First-principles data

When a $\mathrm{B_{i}}$ center in cubic AlNY$_3$ [Pm$\bar{3}$m] is calculated with r²SCAN, the single-atom boron binding energy in the host is -0.94 eV, the effective volume of one added boron atom is 8.7 Å³ and the change in total cell magnetisation on addition of one boron atom is 0.00 Bohr magnetons.

We ran the study of adsorption in HSE06+D4 (starting from r²SCAN's structures) on the (130) surface of Hf3ZnN [Cmcm] and found that its HSE06+D4 adsorption energy of hydrogen is -1.39 eV.

When orthorhombic O$_4$SrTe [Pbcn] is calculated with r²SCAN, the high-frequency dielectric constant ε$_∞$ (r2SCAN) is 3.12.

We ran r²SCAN on tetragonal FeLaRhSi$_2$ [I$\bar{4}$m2] and found that its volumetric mass density is 6.81 g/cm3, its energy above the lowest-energy combination of other phases is 42 meV atom⁻¹, its E$_{coh}$ is 5.46 eV/atom and its density of states at the Fermi level is 0.58 per eV per atom.

We ran HSE on monoclinic AlAsGa$_2$Te$_3$ [Cm] and found that its computed energy band gap is 0.77 eV.

When trigonal ordered Mg$_{0.2}$Zn$_{0.8}$Se [P3m1] is calculated with r²SCAN, the atomic volume is 23.4 Å^3/atom.

When tetragonal Te$_2$Zr$_3$ [I4/mmm] is calculated with rev-vdW-DF2, the volumetric mass density is 6.99 g/cm3, the energy above the lowest-energy combination of other phases is 53 meV atom⁻¹ and the density of states at the Fermi level is 0.56 per eV per atom.

We ran r²SCAN on LiCa4B3N6 [Im-3m] and found that its atomic volume is 12.7 Å^3/atom. In the lab, it shows a volume of 12.86 Å³/atom (diffraction).